Calculated properties

Q: What does rev-vdW-DF2 give for tetragonal Ti$_5$Cu$_3$ in #123?
A: The theoretical electronic band gap is 0.00 eV.

Task: estimate the DD-r2SCANH result for trigonal InGa$_2$Al$_3$As$_6$ in #156 (uniaxial strain ε = +0.8% along [11$\bar{2}$0]).
Answer: theoretical electronic band gap 1.35 eV

Q: What does RS-DDH give for Ag2VPO6 in C2/m (+1% biaxial strain in the (100) plane)?
A: The theoretical electronic band gap is 3.79 eV.

Q: What does HSE06 give for cubic Cu$_4$GeSb$_3$ in #221?
A: The theoretical electronic band gap is 0.00 eV.

Task: estimate the HSE06 result for Ba5AuZn4 in P4/mmm (+0.75% uniaxial strain along [100]).
Answer: theoretical electronic band gap 0.00 eV

Q: What does PBEsol give for Li2ZnGeS4 in C2?
A: The theoretical electronic band gap is 2.68 eV.
Experiment gives Li2ZnGeS4 (β, monoclinic, Pc) a band gap of 3.49 eV.

Task: estimate the HSE06+D3(BJ) result for CH3I in P21/c.
Answer: theoretical electronic band gap 4.40 eV

Task: estimate the GW (G0W0 from r2SCAN) result for Ge2SeTe in Cm (+3% biaxial strain in the (001) plane, other dimensions held).
Answer: theoretical electronic band gap 0.74 eV

Q: What does rev-vdW-DF2 give for tetragonal BaNiPdP$_4$ in #119 (-1.5% [100] uniaxial strain, lateral dimensions fixed)?
A: The theoretical electronic band gap is 0.00 eV.

Task: estimate the MS1 result for tetragonal InGa$_2$BP$_4$ in #115.
Answer: theoretical electronic band gap 0.94 eV

Q: What does SCAN give for hexagonal MgNi$_2$Te$_3$ in #182?
A: The theoretical electronic band gap is 0.00 eV.

Task: estimate the r2SCAN result for orthorhombic In$_2$AlBN$_4$ in #38.
Answer: theoretical electronic band gap 0.94 eV

Task: estimate the LDA result for tantalum rhenium sulfide (Ta3ReS8) in No. 187 (+3% biaxial strain parallel to (0001)).
Answer: theoretical electronic band gap 0.00 eV

Q: What does HSE03 give for cubic Pd$_3$In in #221 (uniaxial strain ε = -0.8% along [111])?
A: The theoretical electronic band gap is 0.00 eV.

Q: What does vdW-DF3-opt2 give for rhombohedral Se in R-3 (at 1.5 GPa)?
A: The theoretical electronic band gap is 0.77 eV.
In the lab, Se (rhombohedral (Se6 rings), R-3) at ambient pressure shows a band gap of 1.9 eV.

Q: What does MS-PBEl give for monoclinic InAl$_3$N$_3$As in #8?
A: The theoretical electronic band gap is 0.00 eV.

Task: estimate the HSE06 result for LiO in Cmce.
Answer: theoretical electronic band gap 5.29 eV
In the lab, LiO (P63/mmc) shows an optical gap of 3.0 eV (powder, 295 K, UV/Vis diffuse reflectance).

Q: What does HSE06+D3(BJ) give for tetragonal LiO$_2$I in #138?
A: The theoretical electronic band gap is 2.06 eV.

Q: What does ωB97X give for orthorhombic calcium scandate (CaSc$_2$O$_4$) in #62 (at 20 GPa)?
A: The theoretical electronic band gap is 10.46 eV.

Q: What does GW (G0W0 from r2SCAN) give for orthorhombic scandium niobate (ScNbO$_4$) in #65 (uniaxial strain ε = +1.6% along [100])?
A: The theoretical electronic band gap is 3.56 eV.
As measured, unstrained ScNbO4 (monoclinic wolframite-type, P2/c) has a band gap of 4.8 eV (powder, UV-vis diffuse reflectance).

Task: estimate the HSE06 result for trigonal CaBi$_2$O$_6$ in #162 (remark: doubtful: two programs disagree under PBEsol).
Answer: theoretical electronic band gap 2.76 eV

Q: What does MS1 give for rhombohedral SrIn$_2$SnO$_6$ in #148 (under biaxial strain of +1% in the (0001) plane, other dimensions fixed)?
A: The theoretical electronic band gap is 2.72 eV.

Q: What does LDA give for hexagonal ZrVS$_2$Se$_2$ in #187?
A: The theoretical electronic band gap is 0.00 eV.

Task: estimate the HSE06+D3 result for monoclinic nitrogen (N) in #15 (at 6 GPa).
Answer: theoretical electronic band gap 8.70 eV
In the lab, N2 (Pa-3) shows an optical gap of 8.5 eV (film, 6 K, VUV absorption).